Simulation summary

Cu2 Fe1 Ga1 (P4/mmm, #123), fixed FeNi<sub>2</sub>Ga cell by DFT-PBEsol -> density of states within about 0.2 eV of the Fermi level 0.397 states/eV per atom, mean Fermi velocity 3.742 10⁵ m/s, spin polarisation near the Fermi level -33.03 %, largest spin moment on one atom 1.687 μB, orbital moment of the most magnetic element 0.033 μB
NbMnGa (I4mm) by WC -> density of states within about 0.2 eV of the Fermi level 1.138 states/eV per atom, mean Fermi velocity 1.916 10⁵ m/s, largest spin moment on one atom 0.001 μB
Zr4PtCu (I422), +1% biaxial strain in the (100) plane by BEEF-vdW -> density of states within about 0.2 eV of the Fermi level 1.121 states/eV per atom, energy relative to the unstrained cell 1.438 meV/atom, mean in-plane stress, positive in tension 1.208 GPa
Ge3 In1 Ir4 Sr2 (P-4m2, #115) by DFT (r2SCAN) -> density of states within about 0.2 eV of the Fermi level 0.424 states/eV per atom
La1 Mn2 Sn2 (I4/mmm, #139) by DFT-PBEsol (remark: not the ground state) -> density of states within about 0.2 eV of the Fermi level 0.964 states/eV per atom, spin polarisation near the Fermi level -42.49 %, largest spin moment on one atom 3.408 μB, magnetocrystalline anisotropy (positive for an easy axis) 0.051 meV/atom, magnetocrystalline anisotropy per volume (positive for an easy axis) 0.363 MJ/m³, orbital moment of the most magnetic element 0.024 μB
Ba1 Bi1 Cd1 Na1 (P4/nmm, #129) by hybrid DFT (HSE06) -> density of states within about 0.2 eV of the Fermi level 0.310 states/eV per atom
Al1 Mo4 Ti1 (C2/m, #12) by DFT (LDA) -> density of states within about 0.2 eV of the Fermi level 0.822 states/eV per atom
Na3BiSe4 (Cmmm) by DFT-PBEsol -> density of states within about 0.2 eV of the Fermi level 0.406 states/eV per atom
S1 Sb4 Se5 (C2/m, #12), biaxially strained by -3.6% in the (001) plane, cell otherwise fixed by TPSS -> density of states within about 0.2 eV of the Fermi level 0.145 states/eV per atom
cubic perovskite BaVO<sub>3</sub>, uniaxial [111] strain of +3%, laterally clamped by DFT-PBEsol -> density of states within about 0.2 eV of the Fermi level 0.357 states/eV per atom, spin polarisation near the Fermi level 13.28 %, energy relative to the unstrained cell 11.14 meV/atom, uniaxial stress, positive in tension 10.22 GPa
Hf5 N4 (I4/m, #87), biaxially strained by -3.6% in the (110) plane, cell otherwise fixed by DFT (r2SCAN) (remark: doubtful: the k-mesh, or the interpolation on it, may be too coarse) -> density of states within about 0.2 eV of the Fermi level 0.420 states/eV per atom
Ga1 Mg1 Pt2 (Fm-3m, #225) by DFT (r2SCAN) -> density of states within about 0.2 eV of the Fermi level 0.409 states/eV per atom, mean Fermi velocity 8.411 10⁵ m/s
Cu1 N3 Pr2 (Immm, #71) by BEEF-vdW -> density of states within about 0.2 eV of the Fermi level 1.665 states/eV per atom, spin polarisation near the Fermi level 91.89 %, largest spin moment on one atom 1.611 μB
Ge2 Mn2 Yb1 (I4/mmm, #139), biaxially strained by +1.6% in the (001) plane by DFT-PBEsol (remark: not the ground state; 4f moments left out) -> density of states within about 0.2 eV of the Fermi level 0.595 states/eV per atom, spin polarisation near the Fermi level -31.74 %, largest spin moment on one atom 2.123 μB, energy relative to the unstrained cell 3.898 meV/atom, mean in-plane stress, positive in tension 2.581 GPa; vs lab value: Ge2 Mn2 Yb1 (I4/mmm): ordered moment 3.03 μB (for Mn, at 10 K, by neutron diffraction, on a powder)
Al2 Cr5 Ti1 (P-4m2, #115) by DFT-PBEsol -> density of states within about 0.2 eV of the Fermi level 0.758 states/eV per atom
Ti5WCu4 (P4/mmm) by DFT-PBEsol -> density of states within about 0.2 eV of the Fermi level 1.020 states/eV per atom, spin polarisation near the Fermi level 0.67 %, largest spin moment on one atom 0.592 μB